Simulation summary

1. Pd2Pt6In in Imm2: r2SCAN atomic volume 15.6 Å³/atom
2. tetragonal CoNb₅Si₂ in P-4m2: PBEsol atomic volume 15.3 Å³/atom
3. rhombohedral WTl₆O₁₂ in R-3: PET-OMat-S (machine-learned potential) atomic volume 14.3 Å³/atom
4. monoclinic Co₆PtIrSi₄ in Pm, biaxial ε∥ = -1%, (001) plane: PET-OMat-S (machine-learned potential) atomic volume 11.6 Å³/atom
5. orthorhombic BAlN₂ in Pca2₁: PET-OMAD-S (machine-learned potential) atomic volume 7.8 Å³/atom
6. cubic Rh₃NdB in Pm-3m: PBEsol atomic volume 14.6 Å³/atom [lab value: volume = 14.92 Å³/atom (diffraction)]
7. monoclinic Sn₂ZrHfS₈ in C2/m: PBEsol atomic volume 22.9 Å³/atom
8. C3H3BrN2O3 in P21/m, at 6 GPa: rVV10 atomic volume 9.5 Å³/atom
9. SeO2 in P1: r2SCAN+D3(BJ) atomic volume 15.7 Å³/atom [lab value: SeO2 (P42/mbc): volume = 14.58 Å³/atom (139 K, diffraction)]
10. rhombohedral SnIn₂PtO₆ in R3: r2SCAN atomic volume 12.8 Å³/atom
11. orthorhombic Ni₇PdPtFe₃ in Pmm2: PBEsol atomic volume 11.5 Å³/atom
12. trigonal Na₂TeF₆ in P-31m, P-31m ordered phase, 67% dissimilar pairs: r2SCAN atomic volume 14.2 Å³/atom
13. Ba3HfGeO7 in I4mm: PBEsol atomic volume 14.7 Å³/atom
14. rhombohedral MnAg₂TeO₆ in R3: PBEsol atomic volume 12.5 Å³/atom
15. tetragonal HfCs₂Br₅I in I4mm, biaxial ε∥ = +1%, (110) plane: r2SCAN atomic volume 38.8 Å³/atom
16. L12 AlFe₃: r2SCAN atomic volume 12.1 Å³/atom